Calculated properties

1. Ga3P2Sb (P3m1): GGA-PBEsol B0 69 GPa
2. Cu2In2SnSb (P-4m2), +1.5% biaxial strain in the (001) plane: SevenNet-0 (machine-learned potential) atomic volume 23.0 Å³ per atom
3. Hg₂SeTe (Pmmm): revTPSS (remark: doubtful: it includes the strain energy of another functional's geometry) heat of formation -0.03 eV/atom
4. Mn2Cu3 (C2/m): GGA-PBEsol unit-cell parameter a 8.520 angstrom, unit-cell parameter b 2.609 angstrom, c 6.253 angstrom, theoretical density 8.365 g/cm^3, average nearest-neighbour interatomic distance 2.535 angstrom, β angle of the conventional unit cell 120.9 °
5. Ge₅Si₉ (R3m): GGA-PBE (remark: doubtful) static dielectric constant 14.6
6. 2H-copper gallium oxide (P6₃/mmc), biaxially strained by +3% in the (0001) plane: r2SCAN+D3(BJ) electron effective mass m* 0.50 m_e
7. HfWC2 (R-3m): DFT-LDA density of states N(E) averaged over approximately EF ± 0.2 eV 0.279 states/eV per atom, ⟨vF⟩ 6.125 10⁵ m/s
8. TaMoS4, sheet: GGA-PBE vacuum work function 5.95 eV
9. ZnAu2PbSn2 (R3m): GGA-PBEsol theoretical density 10.56 g/cm^3, average nearest-neighbour interatomic distance 2.760 angstrom, unit-cell parameter a 4.524 angstrom, c 24.07 angstrom, average distance from the Zn site to its 4 nearest neighbors 2.741 angstrom
10. GaAl₃N₄ (P4̄3m): r2SCAN meta-GGA computed minimum vertical band gap 4.007 eV; vs observed: Al0.75Ga0.25N (alloy, wurtzite, P63mc): band gap 5.25 eV (film, 300 K, deep-UV photoluminescence)
11. Tl₂Te₅ (I4/m): GGA-PBEsol B0 19 GPa
12. Rb₂MnTe₂ (Ibam): GGA-PBEsol atomic volume 38.3 Å³ per atom; vs observed: volume 39.08 Å³/atom (diffraction)
13. PtNiSi (P6₃/mmc), pressurized to 7.5 GPa: GGA-PBEsol unit-cell parameter a 3.946 angstrom, c 5.356 angstrom, theoretical density 12.96 g/cm^3, average nearest-neighbour interatomic distance 2.400 angstrom, shortest Ni nearest-neighbour distance 2.279 angstrom, first-shell Ni bond distance (max.) 2.279 angstrom
14. RuCoNiAl₃ (P4mm): GGA-PBE density of states N(E) averaged over approximately EF ± 0.2 eV 0.414 states/eV per atom, intraband plasma frequency ωp (isotropic average) 3.965 eV, bare in-plane plasma frequency ωp,ab 4.247 eV, Drude plasma energy ħω_p along the c axis 3.329 eV, (ρλ)_avg over directions 15.99 10⁻¹⁶ Ω m², basal-plane ρλ 13.30 10⁻¹⁶ Ω m²
15. L10 AuCu, biaxially strained by +1% in the (001) plane: PET-OMat-S (machine-learned potential) (remark: doubtful: it relaxed to a cell whose proportions differ from the given one's by over 8%) energy relative to the unstrained structure 0.334 meV atom⁻¹, half-trace of the in-plane stress tensor (compression negative) 0.334 GPa
16. GeSi₃ (P4̄m2): r2SCAN meta-GGA atomic volume 20.7 Å³ per atom
17. SnCdSi2O6 (C2/c): GGA-PBEsol atomic volume 12.8 Å³ per atom
18. Ge₃Si₃C₂ (P3m1): WC (remark: doubtful: it includes the strain energy of another functional's geometry) heat of formation 0.45 eV/atom
19. magnesium titanate (MgTiO₃) (P4mm): GGA-PBEsol wavenumber of the lowest-lying optical phonon at the Brillouin zone centre (negative if imaginary) 85.95 cm-1, average electronic part of the relative permittivity 4.233, zero-frequency electronic refractive index (directional average) 2.057, refractive index difference ne − no -0.064; vs observed: MgTiO3 (geikielite (hexagonal), R-3): refractive index 2.19 (mean index)
20. GdMnPb (P6₃/mmc): GGA-PBE (remark: not the ground state) atomic volume 23.9 Å³ per atom
21. HfSSe, ultrathin sheet, biaxial strain ε∥ = +0.75%: rSCAN (remark: doubtful) CBM depth below vacuum 4.93 eV
22. KLiWCl₆ (F4̄3m): SevenNet-0 (machine-learned potential) wavenumber of the lowest-lying optical phonon at the Brillouin zone centre (negative if imaginary) -154.0 cm-1
23. PtSSe (P6̄m2): PBE+D3(BJ) atomic volume 18.7 Å³ per atom
24. PdHfO₃ (R3̄): GGA-PBE wavenumber of the lowest-lying optical phonon at the Brillouin zone centre (negative if imaginary) -117.5 cm-1